Computed values

Hf3ZrC4 [No. 123] by r2SCAN meta-GGA → a-axis lattice constant 3.294 angstrom, cell parameter along the c axis 9.318 angstrom, volumetric mass density 11.08 g/cm^3, average nearest-neighbor distance 2.318 angstrom, minimum nearest-neighbour distance 2.311 angstrom
Cd4GeSe6 [Cc], Te substituting for Se (site 1 of 6), 1 in 24 by r2SCAN meta-GGA → a-axis lattice constant 13.03 angstrom, cell length b 7.567 angstrom, cell parameter along the c axis 13.02 angstrom, average distance from the dopant site to its 3 nearest neighbors 2.739 angstrom, change in average atomic volume 1.143 %
C54 TiSi2, Ag_Ti center, 1 in every 12 substituted by r2SCAN meta-GGA → a-axis lattice constant 4.770 angstrom, cell length b 8.281 angstrom, cell parameter along the c axis 8.569 angstrom, average distance from the dopant site to its 10 nearest neighbors 2.785 angstrom, change in average atomic volume 1.057 %
PdAuAgCu [No. 99], Hg_Au center, 1 in every 8 substituted by r2SCAN meta-GGA → a-axis lattice constant 2.908 angstrom, cell parameter along the c axis 7.282 angstrom, average distance from the dopant site to its 12 nearest neighbors 2.855 angstrom, change in average atomic volume 0.562 %
Ta2VO6 [C2/m], Cl substituting for O (next to 1 Ta), 1 in 24 by HSE06 hybrid DFT → a-axis lattice constant 9.997 angstrom, cell length b 3.761 angstrom, cell parameter along the c axis 6.862 angstrom, average nearest-neighbor distance at the doped site 2.438 angstrom, change in average atomic volume 2.446 %
BaCoP2O7 [No. 2], N_O center (site 2 of 7), x_N = 7.14% by HSE06 hybrid DFT → a-axis lattice constant 5.296 angstrom, cell length b 7.567 angstrom, cell parameter along the c axis 7.607 angstrom, average nearest-neighbor distance at the doped site 1.623 angstrom, change in average atomic volume 0.303 %
L12 Pd3Sn [No. 221] by GGA-PBEsol → a-axis lattice constant 3.974 angstrom, volumetric mass density 11.59 g/cm^3, average nearest-neighbor distance 2.810 angstrom, minimum nearest-neighbour distance 2.810 angstrom; vs expt.: a = 3.967 Å (diffraction)
Sn2Ge7Si7 [No. 6] by r2SCAN meta-GGA → a-axis lattice constant 6.935 angstrom, cell length b 3.994 angstrom, cell parameter along the c axis 13.22 angstrom
MoCo2Pt [I-4m2] by r2SCAN meta-GGA → a-axis lattice constant 3.713 angstrom, cell parameter along the c axis 7.574 angstrom, volumetric mass density 13.01 g/cm^3, average nearest-neighbor distance 2.625 angstrom, minimum nearest-neighbour distance 2.625 angstrom
Y2Ni4ZnGe3 [No. 21], Cu_Ni center (site 2 of 3), 1 in every 12 substituted by r2SCAN meta-GGA → a-axis lattice constant 5.709 angstrom, cell length b 5.707 angstrom, cell parameter along the c axis 9.684 angstrom, average distance from the dopant site to its 4 nearest neighbors 2.425 angstrom, change in average atomic volume 0.436 %
Heusler TiCu2Al, Mg_Al center, 1 in every 8 substituted by r2SCAN meta-GGA → a-axis lattice constant 5.997 angstrom, average distance from the dopant site to its 8 nearest neighbors 2.637 angstrom, change in average atomic volume 0.818 %
CuCo2As2O8 [No. 2], Ge_As center, 1 in every 8 substituted by r2SCAN meta-GGA → a-axis lattice constant 5.064 angstrom, cell length b 5.291 angstrom, cell parameter along the c axis 6.639 angstrom, average distance from the dopant site to its 4 nearest neighbors 1.757 angstrom, change in average atomic volume -0.510 %
Ca2RuIrSn4 [No. 38], Cu_Ir center, 1 in every 4 substituted by r2SCAN meta-GGA → a-axis lattice constant 7.546 angstrom, cell length b 4.321 angstrom, cell parameter along the c axis 10.94 angstrom, average distance from the dopant site to its 9 nearest neighbors 2.898 angstrom, change in average atomic volume 0.000 %
YNi5B2 [Immm] by r2SCAN meta-GGA → a-axis lattice constant 3.449 angstrom, cell length b 6.103 angstrom, cell parameter along the c axis 8.371 angstrom
Co2Hf3Si4 [C2/m] by r2SCAN meta-GGA → a-axis lattice constant 9.818 angstrom, cell length b 3.853 angstrom, cell parameter along the c axis 7.425 angstrom, volumetric mass density 9.537 g/cm^3, average nearest-neighbor distance 2.396 angstrom, conventional-cell β 108.4 deg
SrPd2Au4 [No. 139] by r2SCAN meta-GGA → a-axis lattice constant 7.029 angstrom, cell parameter along the c axis 5.432 angstrom
PbSnS2 [No. 12] by r2SCAN meta-GGA → a-axis lattice constant 7.219 angstrom, cell length b 4.167 angstrom, cell parameter along the c axis 27.34 angstrom
Sc5Cu5O13 [No. 1], Y_Sc center (site 3 of 5), x_Y = 10% by r2SCAN meta-GGA → a-axis lattice constant 5.775 angstrom, cell length b 5.960 angstrom, cell parameter along the c axis 8.776 angstrom, average distance from the dopant site to its 7 nearest neighbors 2.291 angstrom, change in average atomic volume 1.589 %
HfTa5N6 [No. 164], Zr_Hf center, 1 in every 4 substituted by r2SCAN meta-GGA → a-axis lattice constant 2.930 angstrom, cell parameter along the c axis 17.67 angstrom, average distance from the dopant site to its 6 nearest neighbors 2.316 angstrom, change in average atomic volume 0.173 %
Sr2GaTaO6 [No. 225] by r2SCAN meta-GGA → a-axis lattice constant 7.893 angstrom
HfCoGe [P4/nmm] by r2SCAN meta-GGA → a-axis lattice constant 3.786 angstrom, cell parameter along the c axis 6.354 angstrom
Mn2IrRhCo2Al2 [No. 115], In_Ir center, 1 in every 4 substituted by r2SCAN meta-GGA → a-axis lattice constant 4.191 angstrom, cell parameter along the c axis 5.927 angstrom, average distance from the dopant site to its 8 nearest neighbors 2.690 angstrom, change in average atomic volume 2.928 %
B1 ZnO, Ru_Zn center, 1 in every 27 substituted by r2SCAN meta-GGA → a-axis lattice constant 4.272 angstrom, average distance from the dopant site to its 6 nearest neighbors 2.166 angstrom, change in average atomic volume 0.298 %
K2LiBO3 [No. 1], P_O center (site 3 of 3), 1 in every 18 substituted by HSE06 hybrid DFT → a-axis lattice constant 9.036 angstrom, cell length b 6.222 angstrom, cell parameter along the c axis 7.486 angstrom, average nearest-neighbor distance at the doped site 1.938 angstrom, change in average atomic volume 6.813 %
Sr2Cu3InSn4 [No. 21], Y_Sr center, 1 in every 6 substituted by r2SCAN meta-GGA → a-axis lattice constant 6.310 angstrom, cell length b 6.321 angstrom, cell parameter along the c axis 11.62 angstrom, average distance from the dopant site to its 16 nearest neighbors 3.509 angstrom, change in average atomic volume -1.431 %
Pt6PdNi [P4/mmm] by r2SCAN meta-GGA → a-axis lattice constant 3.899 angstrom, cell parameter along the c axis 7.762 angstrom
Zr2O [No. 164] by r2SCAN meta-GGA → a-axis lattice constant 3.276 angstrom, cell parameter along the c axis 5.195 angstrom, volumetric mass density 6.826 g/cm^3, average nearest-neighbor distance 2.319 angstrom, minimum nearest-neighbour distance 2.319 angstrom
In3AlN4 [No. 7], P_N center (site 4 of 4), 1 in every 16 substituted by r2SCAN meta-GGA → a-axis lattice constant 5.601 angstrom, cell length b 6.975 angstrom, cell parameter along the c axis 5.974 angstrom, average distance from the dopant site to its 4 nearest neighbors 2.417 angstrom, change in average atomic volume 3.319 %
As2Se3 [C2/m], V substituting for As (3-fold site), 1 in 12 by r2SCAN+rVV10 → a-axis lattice constant 13.62 angstrom, cell length b 3.727 angstrom, cell parameter along the c axis 9.525 angstrom, average distance from the dopant site to its 3 nearest neighbors 2.498 angstrom, change in average atomic volume -0.449 %
La4Ni3Pb4 [No. 146], K_La center (7-fold site), 1 in every 12 substituted by r2SCAN meta-GGA → a-axis lattice constant 9.814 angstrom, cell parameter along the c axis 10.50 angstrom, average distance from the dopant site to its 7 nearest neighbors 3.329 angstrom, change in average atomic volume 0.123 %
PbZnS2 [No. 156] by r2SCAN+D3(BJ) → a-axis lattice constant 3.863 angstrom, cell parameter along the c axis 15.21 angstrom
Ti12In3Sn [Pmmm] by r2SCAN meta-GGA → a-axis lattice constant 5.231 angstrom, cell length b 5.234 angstrom, cell parameter along the c axis 10.47 angstrom